MgCd2Zn3Te6 in Pm | DFT-HSE06 | calculated widest gap near the Fermi level 1.871 eV | calculated gap between filled and empty levels 1.871 eV
AgInSeTe in R3m, point defect Br_Te, 1 in every 7 substituted | DFT-HSE06 | substitution energy -0.7 eV
Al₃CoLa₃Sn₂ in P31m | DFT-PBEsol (remark: doubtful: the average over energy may be far from the value at the Fermi level itself, and can even change the other way) | density of states within about 0.4 eV of the Fermi level 0.568 states/eV per atom
Mo₆NbTi in P4/mmm, point defect Mn_Mo (site 2 of 3), 1 in every 24 substituted | SevenNet-l3i5 (machine-learned potential) | substitution energy 0.2 eV
CdSTe₂Zn₂ in P3m1 | Stillinger-Weber (force field) (remark: without LO-TO splitting) | top optical phonon 411 cm-1
CoPd₂ in C2/m, (001) slab, thickness t = 17.8 Å | vdW-DF2 | net moment 0.9 μB/atom
Si2C in I41/amd, (110) surface, 4.6 Å film | HSE03 | calculated band gap 0.3 eV
La₂OSe₂ in Cmc2₁ | r²SCAN+rVV10 | energy of formation -2.9 eV/atom
ClFr₄I₅K₂ in P3̄m1 | DFT-r2SCAN | volume 53 Å³/atom
Ca₂Ge₃NiPt₄ in P4̄m2, neutral point defect Ge_Pt (site 3 of 3), simulation box of 30 atoms | DFT-PBEsol | density of states within about 0.4 eV of the Fermi level 0.569 states/eV per atom
RuCo2Ni2Al5 in P4mm | DFT-PBEsol | volume 12 Å³/atom
HfInNTi in P3̄m1 | DFT-PBEsol | density of states within about 0.4 eV of the Fermi level 0.422 states/eV per atom
Fe₁₃Ge₃ in Pm3̄m, point defect Os_Fe (site 2 of 4), 1 in every 26 substituted | DFT-r2SCAN | lattice constant a 5.783 Å | mean distance from the doped site to its 8 nearest neighbours 2.509 Å | change in volume per atom 0.912 %
AgCd₂GaO₄ in Aem2 | TPSS (remark: doubtful: it includes the strain energy of another functional's geometry) | energy of formation -1.1 eV/atom
β1-trinickel silicide, (311) slab, thickness t = 7.3 Å | DFT-r2SCAN | work function 4.7 eV
pilsenite (Bi₄Te₃), point defect Sn_Bi (6-fold site), 1 in every 16 substituted | DFT-r2SCAN | calculated gap between filled and empty levels 0.000 eV
Pt₅Rh₆Ta in Cmmm, (010) slab, thickness t = 17.4 Å | DFT-PBEsol | work function 5.3 eV
Mn₂RhSe₄ in P1, neutral point defect Hᵢ, simulation box of 35 atoms | DFT-r2SCAN | largest shift of a host atom 0.176 Å
Al₂Ti in P6₃/mmc, (101̄0) slab, thickness t = 4.4 Å | DFT-r2SCAN | surface energy 1.6 J/m2
Sn3SiGe4 in Amm2 | DFT-r2SCAN | lattice constant a 4.230 Å | lattice constant b 8.464 Å | lattice constant c 12.03 Å
Ru3Sn7 in Im-3m, Bi substituting for Sn (7-fold site), 1 in 28 | DFT-HSE06 | calculated gap between filled and empty levels 0.000 eV
Heusler Co₂GaMn, point defect As_Mn, doped with 25% arsenic | DFT-PBEsol | lattice constant a 5.664 Å | mean distance from the doped site to its 8 nearest neighbours 2.419 Å | change in volume per atom 1.667 %
AgTi₂ in I4/mmm, point defect Cd_Ti, doped with 5.56% cadmium | DFT (LDA) | density of states within about 0.4 eV of the Fermi level 0.839 states/eV per atom
thallium tetrafluoroaluminate in C2/c, neutral point defect V_Al, vs. pure elements, 24 atoms/cell | DFT-PBEsol | defect formation energy 11.4 eV
AuLaYZn in F4̄3m, point defect Cu_Au, 1 in every 8 substituted | SevenNet-0 (machine-learned potential) | substitution energy 1.4 eV
tetradymite-type Bi₂Se₂Te, point defect O_Se, 1 in every 14 substituted | DSH | calculated widest gap near the Fermi level 1.278 eV | calculated gap between filled and empty levels 1.278 eV; vs experiment: undoped Bi2Se2Te (alloy, R-3m): band gap 0.25 eV (ARPES at 10-80 K)
Al₄CuNi₃ in Im3̄m, neutral point defect V_Ni, simulation box of 32 atoms | DFT-r2SCAN | density of states within about 0.4 eV of the Fermi level 0.340 states/eV per atom
BiCo₂Nb₆Sb in Pm | DFT-r2SCAN | density 9.180 g/cm³ | mean distance to the nearest neighbour 2.533 Å | lattice constant a 7.239 Å | lattice constant b 3.680 Å | lattice constant c 7.475 Å | β of the conventional cell 114.0 °
Cu₂In₂S₃Te in C2, point defect Ag_Cu, 1 in every 8 substituted | PBE0-1/3 | calculated widest gap near the Fermi level 2.544 eV | calculated gap between filled and empty levels 2.544 eV
AuKTe₂ in P4/mbm, (100) slab, thickness t = 8.0 Å | WC (remark: doubtful: it includes the strain energy of another functional's geometry) | surface energy 0.1 J/m2
Y4BiTe2S in Imma | SevenNet-0 (machine-learned potential) | volume 28 Å³/atom
Ti2MnPt2CuAl2 in P-4m2, neutral Cu vacancy, 32-atom cell, from the pure elements | r²SCAN+SOC | defect formation energy -0.1 eV